Formula & Space group & Case & Method & Result & measured \\
\hline
ordered Mg0.5Cd0.5Te & I-42d & - & hybrid DFT (HSE06) & theoretical smallest direct gap 2.374 eV & - \\
AlB2PAs2 & Imm2 & - & GW (G0W0@PBE) & theoretical smallest direct gap 1.942 eV & - \\
C & Fd-3m & +2.4% biaxial strain in the (110) plane, other dimensions held & DFT (PBEsol) & theoretical smallest direct gap 4.971 eV & unstrained C (diamond, Fd-3m): smallest direct gap = 7.02 eV (single crystal, 295 K, type IIb, optical) \\
3R-WSe2 & - & - & vdW-DF-cx & theoretical smallest direct gap 1.671 eV & WSe2 (P63/mmc): smallest direct gap = 1.69 eV (0 K, reflectance of the A exciton) \\
Bi2AlO4F & C2/m & - & B1WC & theoretical smallest direct gap 4.263 eV & - \\
KNa2Au3P2 & R-3m & strained +3% in shear between [1-100] and [0001] & hybrid DFT (HSE06) & theoretical smallest direct gap 1.200 eV; total energy per atom referenced to zero strain 0.948 meV per atom; shear component of the stress tensor 0.427 GPa & - \\
ScMg3AlO6 & R3m & - & GW (G0W0@PBEsol) & theoretical smallest direct gap 5.552 eV & - \\
ScTaN2O & Pmc21 & lattice fixed to that of YTaN2O & AM05 & theoretical smallest direct gap 1.579 eV & - \\